Simulation summary

[PET-MAD-S 1.6 (machine-learned potential)] ordered Ga1.5Al0.5NAs (P3m1), 2.5 GPa: volume per atom = 16.2 Å³/atom
[DFT (LDA)] ordered Sn0.625Ge0.375O (Cm): volume per atom = 15.5 Å³/atom
[DFT-PBEsol] Li3AlH6 (lithium aluminum hexahydride) (R-3), +2% axial strain in the [0001] direction: volume per atom = 8.6 Å³/atom [observed: unstrained Li3AlH6 (R-3): volume = 8.94 Å³/atom (diffraction)]
[PET-OMat-S+D3(BJ) (machine-learned potential)] Pb3ZrTi2O9 (Pmm2), -3% (010) biaxial strain: volume per atom = 13.0 Å³/atom